First-principles data

ilmenite-type ZnSnO<sub>3</sub>, (0001)-oriented surface, 19.1 Å film / PBE+D3(BJ) / ionization energy 7.03 eV
ilmenite-type MgSnO<sub>3</sub> in R-3, no. 148, (0001)-oriented surface, 9.4 Å film / HSE06@PBE / ionization energy 7.42 eV
B4N3P in Cm, (010) surface, 6.8 Å film / GGA-PBE / ionization energy 5.68 eV
rutile TiO<sub>2</sub> in P4<sub>2</sub>/mnm, no. 136, (001)-oriented surface, 8.9 Å film / GGA-PBE / ionization energy 6.39 eV; vs experiment: ionisation energy = 7.36 eV (single crystal, (001) face, photoelectron spectroscopy)
Ge<sub>2</sub>SSe in P2<sub>1</sub>/m, no. 11, atomically thin sheet, 3 layers / LDA / ionization energy 4.63 eV; vs experiment: Ge2SSe (alloy, Pnma): ionisation energy = 5.6 eV (XPS)
rock salt RbCl, (001)-oriented surface, 16.7 Å film / HSE06@PBE / ionization energy 7.03 eV
matlockite-type BaFCl in P4/nmm, (100) surface, 8.9 Å film / GGA-PBE / ionization energy 6.39 eV
BN in P-6m2, no. 187, atomically thin sheet, 2 layers / LDA (remark: doubtful) / ionization energy 6.13 eV